Computed values

Compound, Space group, experiment, Method, Remark, Cell volume per atom [Å³ per atom]
Ga3PAsSb, P3m1, -, PBEsol, -, 23.7
ordered AlP0.75Sb0.25, Cm, -, GFN1-xTB (tight binding), -, 22.2
wurtzite AlN, P63mc, volume 10.43 Å³/atom (diffraction), PBEsol, -, 10.5
fluorite-type CoSi2, Fm-3m, volume 12.87 Å³/atom (diffraction), LDA, -, 12.2
t-HfO2, -, HfO2 (P21/c): volume 11.53 Å³/atom (diffraction), r2SCAN, -, 10.9
ZnGaAlO4, Imma, -, r2SCAN, -, 9.9
InNi2Re, Fm-3m, -, PBE, -, 14.1
Ge3C, P-4m2, -, PBE, -, 17.5
SnGe2, P3m1, -, MACE-MPA-0 (machine-learned potential), -, 27.0
AlBN2, Amm2, -, LDA, doubtful: it relaxed to a cell whose proportions differ from the given one's by over 8%, 10.0
PtCoSi4, P4/mmm, -, MACE-MPA-0 (machine-learned potential), -, 14.6
GaSc3YN5, P1, -, PBEsol, -, 11.6
Cd2Zn2Se3Te, Cm, -, PBEsol, -, 26.5
Pb2SnSe2Te, Immm, -, PBEsol, -, 29.2
CaF2, P4_2/mnm, "CaF2 (Fm-3m): volume 13.50 Å³/atom (100 K, diffraction)", LDA, -, 15.2
alpha-MoSi2, I4/mmm, volume 13.42 Å³/atom (diffraction), PBEsol, -, 13.3
Sn2ZnMgO6, R3, -, rigid-ion Morse (force field), -, 11.3
ZnMg3S3Se, Amm2, -, MACE-MPA-0+D3(BJ) (machine-learned potential), -, 22.6
NiSb2Te4, R-3m, -, vdW-DF-C09, -, 27.5
AgYSb2, P4/nmm, -, PBEsol, -, 23.5
In8AsP3Sb4, P3m1, -, PET-OMAD-S (machine-learned potential), -, 30.2
rutile SnO2, -, volume 11.92 Å³/atom (diffraction), CHGNet 0.3.0 (machine-learned potential), -, 12.6
Pd2LaSb2, P4/nmm, -, PET-OMAD-S (machine-learned potential), doubtful: it relaxed to a cell whose proportions differ from the given one's by over 8%, 22.3
VNbO5, Cm, -, PET-OMat-S+D3(BJ) (machine-learned potential), -, 13.5
ordered Zr0.5Ti0.5O2, P2_12_12, -, rigid-ion Morse (force field), -, 11.5
Al8CuRhPtCo, Cmmm, -, PET-OMat-S (machine-learned potential), -, 16.6
Hg2Zn7S3Te6, Cm, -, r2SCAN, -, 26.8
ZrHf2Si3O12, P1, -, PBEsol, -, 15.5
ZnCdMg2Te2O2, Pm, -, SevenNet-0 (machine-learned potential), doubtful: it relaxed to a cell whose proportions differ from the given one's by over 8%, 21.8
ordered ZnSe0.2Te0.8, R3m, -, Stillinger-Weber (force field), -, 27.2
Mg3SbAsP4, P-43m, -, WC, -, 24.2
NbTiSi4, Amm2, -, PBEsol, -, 14.3